Ag3In (I4/mmm)
functional: PET-OMat-S (machine-learned potential)
V/N: 19.0 Å^3/atom
experimental value: Ag3In (Pm-3m): volume = 17.79 Å³/atom (diffraction)

Hg4SrBiAs (R-3m), 2 + 2 superlattice
functional: DFT (r2SCAN)
V/N: 28.0 Å^3/atom

SrCo2Ga (Pmmn)
functional: MACE-MPA-0 (machine-learned potential)
V/N: 20.3 Å^3/atom

Mg4ZnSiAl4 (Pmma), 2 + 2 superlattice
functional: MS0
V/N: 18.2 Å^3/atom

Ti2Pt2CuPdAu2 (P-4m2), 2 + 2 superlattice
functional: DFT (r2SCAN)
V/N: 15.2 Å^3/atom

Sr2CeZrN4 (P2/c), 2 + 2 superlattice
functional: hybrid DFT (HSE06)
V/N: 15.6 Å^3/atom

ordered Nb3Te0.5S0.5 (F4_132), 2 + 2 superlattice
functional: PET-OMAD-S (machine-learned potential)
V/N: 16.9 Å^3/atom

Sr4RhAu (P4/mmm), 1 + 1 superlattice
functional: DFT (r2SCAN)
V/N: 34.4 Å^3/atom

Y2Co3RuSi2Ge2 (Pmm2), 1 + 1 superlattice
functional: DFT-PBEsol
V/N: 15.3 Å^3/atom

Ni6SnSb (P-6m2), 1 + 1 superlattice
functional: DFT (r2SCAN)
V/N: 12.6 Å^3/atom

A15 Nb3Sn
functional: HSEsol
V/N: 18.1 Å^3/atom
experimental value: volume = 18.42 Å³/atom (diffraction)

ScCu2Ga3 (P6/mmm)
functional: PET-OMAD-S (machine-learned potential)
V/N: 15.2 Å^3/atom

Hf4Ga2BC (R3m), 2 + 2 superlattice
functional: PET-OMat-S (machine-learned potential)
V/N: 17.1 Å^3/atom

GdCuSi (P63/mmc)
functional: DFT (r2SCAN)
V/N: 19.1 Å^3/atom

CdSe (Fm-3m)
functional: DFT-PBEsol
V/N: 22.4 Å^3/atom
experimental value: CdSe (P63mc): volume = 28.05 Å³/atom (diffraction)

Ti4Ga2GeC (P-3m1), 1 + 1 superlattice
functional: DFT (r2SCAN)
V/N: 15.1 Å^3/atom

Pt2Ge2TeSe (P2_1), 4 + 4 superlattice
functional: DFT (r2SCAN)
V/N: 19.7 Å^3/atom

ordered Sn0.5Si0.5O2 (I4_1/a)
functional: rigid-ion Morse (force field)
V/N: 10.1 Å^3/atom

Y10CP (R-3m), 2 + 2 superlattice
functional: SevenNet-0 (machine-learned potential)
V/N: 28.9 Å^3/atom

K2TaNbO6 (R3m), 2 + 2 superlattice
functional: hybrid DFT (HSE06)
V/N: 12.8 Å^3/atom

Ir2SnGe (P-6m2), 1 + 1 superlattice
functional: WC
V/N: 17.7 Å^3/atom

NbSeSH (R3m), 2 + 2 superlattice
functional: rVV10
V/N: 16.4 Å^3/atom

Ba3STe2 (P-3m1)
functional: DFT (r2SCAN)
V/N: 40.1 Å^3/atom

W2Pt2AlCu (P2_1/m), 2 + 2 superlattice
functional: DFT-PBEsol
V/N: 14.5 Å^3/atom

Fe3AlSiGe (Pmma), 2 + 2 superlattice
functional: DFT (r2SCAN)
V/N: 11.0 Å^3/atom

Co2Cu2NiAg (Cm), 2 + 2 superlattice
functional: DFT-PBEsol
V/N: 11.8 Å^3/atom

Mg4NiPdAl2 (P-6m2), 1 + 1 superlattice
functional: MACE-MPA-0 (machine-learned potential)
V/N: 17.5 Å^3/atom

UPt4Sn (F-43m)
functional: DFT (r2SCAN)
V/N: 18.4 Å^3/atom

Ba2CaIn2Sb4 (C2/m)
functional: DFT-PBEsol
V/N: 32.5 Å^3/atom

SrCaAg2P2 (P-3m1)
functional: hybrid DFT (HSE06)
V/N: 22.2 Å^3/atom

W3Au (Pm-3n)
functional: hybrid DFT (HSE06)
V/N: 15.9 Å^3/atom

MoW (P4/nmm), 2 + 2 superlattice
functional: DFT-PBEsol
V/N: 15.5 Å^3/atom